First-principles data

Sr2HfTiO6 (P4/mmm), at 10 GPa by MACE-MPA-0 (machine-learned potential) -> volume 12.6 Å³ per atom
ordered W₀.₇₅Mo₀.₂₅O₃ (I4mm), +2.4% uniaxial strain along [100] by LAK -> volume 14.5 Å³ per atom
Mn₅Fe (Cm), +1.6% biaxial strain in the (100) plane by r2SCAN -> volume 10.5 Å³ per atom
Sn₄CSi₃ (Amm2) by r2SCAN -> volume 24.3 Å³ per atom
ordered Hf₀.₂₅Zr₀.₂₅Ti₁.₅Mn (I4/mmm), at 10 GPa by r2SCAN -> volume 14.4 Å³ per atom
AgBGeO₄ (I4̄) by r2SCAN -> volume 12.0 Å³ per atom
K2Cu (P6/mmm) by HSE06 -> volume 39.9 Å³ per atom
Ta₂W₄Mo (R3̄m), +1.2% uniaxial strain along [0001] by r2SCAN -> volume 16.5 Å³ per atom
karelianite (divanadium trioxide), +1% biaxial strain in the (11-20) plane by r²SCAN+rVV10 -> volume 10.0 Å³ per atom [experimental value: unstrained V2O3 (R-3c): volume 9.86 Å³/atom (diffraction)]
ruthenium monocarbide (Immm) by r²SCAN+SOC -> volume 10.6 Å³ per atom
BaBiSe₂F (P4/nmm), +1.5% uniaxial strain along [110] by PBEsol -> volume 26.7 Å³ per atom
C2N2Se3 (Pnma), at 1 GPa by LDA -> volume 18.1 Å³ per atom [experimental value: C2N2Se3 (Pnma) at ambient pressure: volume 21.32 Å³/atom (125 K, diffraction)]
ordered Tl₂Cd₀.₅Hg₀.₅S₂ (P2/m) by r2SCAN -> volume 28.6 Å³ per atom
RuRhCo₂Al₄ (I4/mmm), -0.75% biaxial strain in the (001) plane by r2SCAN -> volume 12.2 Å³ per atom
RbTiSe2 (C2/c) by r2SCAN -> volume 33.0 Å³ per atom
N-diniobium pentoxide by r²SCAN+D3(BJ)-ATM -> volume 14.1 Å³ per atom [experimental value: Nb2O5 (C2/c): volume 11.91 Å³/atom (diffraction)]
ordered Cs₂Rb₀.₅K₀.₅P (P6̄m2) by PET-MAD-S 1.6 (machine-learned potential) -> volume 43.1 Å³ per atom
Ag₃Sn (Imm2) by r²SCAN-L -> volume 19.4 Å³ per atom [experimental value: Ag3Sn (Pmmn): volume 18.49 Å³/atom (diffraction)]
Nb3VO8 (Pmmm), -2.4% uniaxial strain along [100] by PBEsol (remark: doubtful) -> volume 11.2 Å³ per atom
Au2Cu3 (R-3m) by PBEsol -> volume 14.0 Å³ per atom
ordered Ga₀.₅Al₁.₅NP (P3m1), -0.75% biaxial strain in the (11-20) plane by OFR2 -> volume 15.1 Å³ per atom
MgScAlTe₄ (I4̄), -1% uniaxial strain along [110] by PBEsol -> volume 33.2 Å³ per atom
WNi₅Al₄ (P4/mmm), +3% biaxial strain in the (001) plane by PBEsol -> volume 12.1 Å³ per atom
Na₂MgZrSeS₃ (C2/m), C2/m order with 50% unlike pairs by PET-OMAD-S (machine-learned potential) -> volume 20.5 Å³ per atom
Ca₃SiO (Imma), -3% biaxial strain in the (010) plane by PBEsol -> volume 19.3 Å³ per atom [experimental value: unstrained Ca3SiO (Pnma): volume 20.98 Å³/atom (diffraction)]
GaAl₆Sb₄As₃ (R3m) by HSE06 -> volume 26.4 Å³ per atom
Ga₂Al₄P₅As (P3m1), -1.5% biaxial strain in the (0001) plane by r2SCAN -> volume 20.3 Å³ per atom
permingeatite (Cu₃SbSe₄), -1% uniaxial strain along [001] by r2SCAN -> volume 22.6 Å³ per atom [experimental value: unstrained Cu3SbSe4 (I-42m): volume 22.59 Å³/atom (diffraction)]
TaNb₂Co₈Al (R3m), +1% uniaxial strain along [0001] by PBEsol -> volume 12.0 Å³ per atom
GeC (P3m1), -2% biaxial strain in the (0001) plane by r²SCAN+rVV10 -> volume 12.2 Å³ per atom
Hf₂RuAl₃ (P6₃/mmc) by HSEsol -> volume 16.4 Å³ per atom
SbNS₂F₆ (C2/m) by HSE06+D3 (remark: doubtful: two programs disagree under rev-vdW-DF2) -> volume 17.6 Å³ per atom